MS1 gives ZrPtSn in F-43m a volume of 21.3 Å3/atom.
r2SCAN gives ScAuS₂ in P3m1 a volume of 20.7 Å3/atom.
HISS predicts that Sr₂NiCuP₂ in P6̄m2 has a volume of 20.2 Å3/atom.
rVV10 predicts that WMo₃SSe₇ in P3m1 (at 1.5 GPa) has a volume of 20.4 Å3/atom.
MACE-MPA-0 (machine-learned potential) gives Fe₆BSiGe in P6̄ a volume of 10.8 Å3/atom.
rev-vdW-DF2 predicts that Ca₂BiSb₂ in Immm ((100) biaxial strain, ε = +2.4%) has a volume of 31.9 Å3/atom.
rev-vdW-DF2 gives 3R-WSe₂ a volume of 20.6 Å3/atom. Experimentally, WSe2 (P63/mmc) has a volume of 20.26 Å³/atom (diffraction).
PET-OMAD-S (machine-learned potential) gives PtNiAl₂ in Fm3̄m a volume of 13.1 Å3/atom.
mBEEF predicts that Li2HgSe in Fm-3m has a volume of 18.6 Å3/atom.
HSE06 predicts that TiIrCu in Cmcm has a volume of 14.4 Å3/atom.
LDA gives Ag₄IClBr₂ in I4̄ a volume of 28.2 Å3/atom.
vdW-DF3-opt2 predicts that BaPt₂Zn₂ in I4/mmm (at 3 GPa) has a volume of 20.2 Å3/atom.
PBEsol predicts that AgInSe₂ in R3̄m ((112̄0) biaxial strain, ε = +1.5%) has a volume of 22.0 Å3/atom. Experiment gives unstrained AgInSe2 (I-42d) a volume of 27.27 Å³/atom (diffraction).
PBEsol gives NiPb₄ in Fmmm a volume of 26.8 Å3/atom.
r2SCAN+D3(BJ) gives H₂P₂ZrO₆ in P3̄m1 a volume of 12.4 Å3/atom. In experiments on it, the volume is 12.89 Å³/atom (diffraction).
r2SCAN gives NaCdP in P6₃/mmc a volume of 22.6 Å3/atom.